In experiments on SnS2 (2H polytype, hexagonal layered, P-3m1), the ionisation energy is 6.44 eV (single crystal, (001) face, 300 K, XPS valence band and secondary electron cut-off).
Q: What does PBE give for a (001) slab of stannic sulfide [Fd-3m] (7.8 Å thick)?
A: The ionization potential (IP) is 5.77 eV.

Task: estimate the PBEsol result for a (11-20) slab of Cd3Se4Zn [P3m1] (10.5 Å thick).
Answer: ionization potential (IP) 5.74 eV

Task: estimate the LDA result for a sheet of SnBiSbTe4 [R3m] (2 layers).
Answer: ionization potential (IP) 4.93 eV

Task: estimate the PBEsol result for a (001) slab of pyrite-type osmium diselenide (5.9 Å thick).
Answer: ionization potential (IP) 4.81 eV

Q: What does HSE06@PBE give for a (100) slab of zirconium(IV) oxide [Pca21] (10.5 Å thick)?
A: The ionization potential (IP) is 8.54 eV.

Q: What does r2SCAN give for a (110) slab of cubic boron monoarsenide (20.4 Å thick)?
A: The ionization potential (IP) is 5.25 eV.

Task: estimate the PBE result for a (11-20) slab of As3Ga2In3P2 [R3m] (8.4 Å thick).
Answer: ionization potential (IP) 5.07 eV

Q: What does PBE+D3 give for a (11-20) slab of AlB2P3 [P3m1] (8.5 Å thick)?
A: The ionization potential (IP) is 5.18 eV.